DFT results

r²SCAN gives V3Ti2C4 [C2/m] (at 4 GPa) a density of states within about 0.2 eV of the Fermi level of 0.405 states/eV per atom. TPSS predicts that AlBP2 [P3m1] has a calculated band gap of 0.62 eV. rVV10 gives BiSbSe2Te [P21/m] (at 3 GPa) (remark: without LO-TO splitting) a top optical phonon of 179 cm⁻¹. As measured, BiSbSe2Te (alloy, R-3m) at ambient pressure has a highest zone-centre phonon of 186.6 cm⁻¹ (5 K, Raman). GGA-PBEsol gives PdZnLa2O6 [R-3] a lowest optical phonon at the zone centre (negative if imaginary) of 38.35 cm⁻¹. N12 gives HfCrAs2 [P-3m1] (-1% biaxial strain in the (0001) plane) a volume of 16.6 Å³ per atom. optPBE-vdW gives Ti2GaSn [I-4m2] an energy of formation of -0.34 eV per atom. HSE gives potassium fluoroselenite [P21/m] a volume of 19.4 Å³ per atom. PET-OMat-S (machine-learned potential) gives MnNi5P [P4/mmm] (remark: without LO-TO splitting) a top optical phonon of 381 cm⁻¹. SCAN gives ScAuZnAl [F-43m] a volume of 16.5 Å³ per atom. GGA-PBEsol predicts that RbSbTe2 [R3m] has a volume of 36.4 Å³ per atom. DD-RSH-CAM predicts that WTl6O12 [R-3] has a calculated smallest direct gap of 1.771 eV. SevenNet-l3i5 (machine-learned potential) predicts that WTa5 [P-3m1] (at 16 GPa) has a lowest optical phonon at the zone centre (negative if imaginary) of 91.49 cm⁻¹. SG4 predicts that CdPb2S3 [Immm] (+4.5% biaxial strain in the (001) plane) (remark: without LO-TO splitting) has a top optical phonon of 226 cm⁻¹. AM05 predicts that Li2NaBrI2 [I4/mmm] has a volume of 26.9 Å³ per atom. PBEsol+DMFT gives PdBaP2 [Cmcm] a calculated band gap of 0.00 eV. PET-OMat-S (machine-learned potential) predicts that NiPt2W [I-4m2] has a shear modulus (Hill average) of 91.43 GPa, a Young's modulus (Hill average) of 245.6 GPa, an elastic constant C11 of 339.7 GPa, an elastic constant C12 of 240.4 GPa, an elastic constant C13 of 207.4 GPa and an elastic constant C33 of 355.1 GPa. GGA-PBEsol predicts that ordered Hf0.5Ti0.5Ni3 [P-6m2] has a volume of 11.9 Å³ per atom. RS-DDH gives AuRb2As [Cmcm] a calculated band gap of 1.91 eV. LDA gives Ca3GeS4 [Pmm2] a hole mass (harmonic mean over directions) of 0.526 m_e, a shear modulus (Hill average) of 40.39 GPa, a Young's modulus (Hill average) of 100.3 GPa, a Poisson's ratio (Hill average) of 0.241 and a longitudinal speed of sound in a polycrystal of 6.160 km/s. MS2 predicts that VMg2CaO4 [Cmmm] (remark: not the ground state) has a density of states within about 0.4 eV of the Fermi level of 0.094 states/eV per atom, a spin polarisation near the Fermi level of 97.91 % and a largest spin moment on one atom of 2.570 μB. r2SCAN50 predicts that PtSn2S4Se2 [C2/m] has a calculated band gap of 3.13 eV. GGA-PBEsol predicts that Ni5In [P-62m] has a density of 9.564 g/cm³, a mean distance to the nearest neighbour of 2.486 Å, a lattice constant a of 4.460 Å, a lattice constant c of 4.115 Å and a mean distance from the Ni site to its 12 nearest neighbours of 2.552 Å. r²SCAN predicts that Ag2BaGeSi [Fmm2] has a volume of 22.4 Å³ per atom. PET-OMat-S (machine-learned potential) gives HgTl2SiSe4 [I-42m] (+1.5% biaxial strain in the (100) plane) (remark: without LO-TO splitting) a top optical phonon of 380 cm⁻¹.